PtRu₃GeSi₃ (space group P4mm), (110) surface, film 10.6 angstroms in thickness by r2SCAN+SOC (remark: doubtful) → density of states within about 0.2 eV of the Fermi level 0.307 states/eV per atom
MgIn₂HfO₆ (magnesium indium hafnium oxide) (space group R3), neutral Mg monovacancy, 40-atom cell, chemical potentials of the pure elements by r2SCAN meta-GGA → formation energy 9.8 eV
Sc₇Si₂Te₂ (space group Imm2), P-for-Te substitution (7-fold site), 1/6 substitution by DFT (PBEsol) → density of states within about 0.4 eV of the Fermi level 1.011 states/eV per atom
La-Au-In-Ga compound LaAuInGa₂ (space group Imm2) by DFT (PBEsol) → volume 22 Å³/atom
Ti-Ru-Pt compound Ti₂RuPt₅ (space group Pbam), neutral Pt monovacancy (site 3 of 3), 32-atom cell, chemical potentials of the pure elements by PET-OMat-S (machine-learned potential) → formation energy 2.4 eV
In4Ga4Se5Te3 (space group Pm), neutral Te-on-Se antisite (site 2 of 5), 32-atom cell, from the pure elements by r2SCAN+D3(BJ)-ATM → formation energy 0.5 eV
Ti₅Ge₂Sb (space group I4/mcm), neutral antisite Sb on the Ge sublattice, 32-site supercell by r2SCAN meta-GGA → mean outward shift of the defect site's first shell of neighbours 0.083 Å, largest shift of a host atom 0.153 Å
HfNbTi₃C₅ (hafnium niobium titanium carbide) (space group I4mm), Y-for-Hf substitution, 1/5 substitution by r2SCAN meta-GGA → substitution energy 2.5 eV
Ta3NbC (space group C2/m), (110) surface, 12.5 Å film by PET-OMat-S (machine-learned potential) → surface energy 2.8 J/m2
ScHf2Zr4Ti (space group P4/mmm), V substituting for Ti, 1 in 4 by HSE06 hybrid DFT → density of states within about 0.4 eV of the Fermi level 1.007 states/eV per atom, largest spin moment on one atom 2.661 μB
Mg-Rh-Ag compound Mg₃RhAg₂ (space group P4/mmm), Au-for-Mg substitution (13-fold site), 1/12 substitution by vdW-DF3-opt1 (remark: doubtful: it includes the strain energy of another functional's geometry) → substitution energy 0.7 eV
ZnN₄H₈Cl₂ (space group C2/m) by HSE06 hybrid DFT → lattice constant a 9.008 Å, lattice constant b 8.204 Å, lattice constant c 4.163 Å; vs experiment: a = 8.99, b = 7.92, c = 4.13 Å (diffraction, on the paper's own axes)